Computed values

Crystal & Space group & Case & Theory & Result & experimental value \\
\hline
tetragonal ZrSnO$_{4}$ & I$\bar{4}$m2, tetragonal & (100) surface, 7.9 Å film & DFT (PBEsol) & ionization potential 7.00 eV & - \\
monoclinic B$_{6}$P$_{5}$As & Cm, monoclinic & neutral phosphorus vacancy (site 1 of 5), 24-atom cell & PBEsol+SOC & cell spin magnetic moment 0.999 μ_B; maximum site-projected spin moment 0.299 μ_B; largest orbital moment magnitude on any atom 0.000 μ_B & - \\
monoclinic ordered GaP$_{0.6}$As$_{0.4}$ & Cm, monoclinic & tellurium-on-arsenic substitution (site 2 of 2), 1 in 6 & r2SCAN-L & calculated widest gap in the density of states around E$_{F}$ 1.362 eV; calculated ε(lowest unoccupied) − ε(highest occupied) 0.000 eV & undoped GaP0.6As0.4 (alloy, F-43m): band gap = 2.1 eV (300 K) \\
Hf4SiN3 & P63/mmc & neutral C interstitial, 48-atom cell & r2SCAN meta-GGA & near-Fermi-level density of states (DOS, window half-width ≈ 0.4 eV) 0.297 states/eV per atom & - \\
tetragonal ordered CuGa$_{0.5}$Al$_{1.5}$ & P$\bar{4}$m2, tetragonal & - & r2SCAN meta-GGA & near-Fermi-level density of states (DOS, window half-width ≈ 0.4 eV) 0.266 states/eV per atom & - \\
tetragonal TaCuZn$_{2}$ & P4/mmm, tetragonal & (110) surface, 5.9 Å film & MS1 & E$_{vac}$ − E$_{F}$ 4.27 eV & - \\
Na3LiTi4Ir4Sn4 & P-43m & - & DFT (PBEsol) & bulk modulus B$_{0}$ 143 GPa & - \\
Nb4Mn5Al & P4/mmm & (110) surface, 6.4 Å film & r2SCAN meta-GGA & magnetic moment 0.80 μB per atom & - \\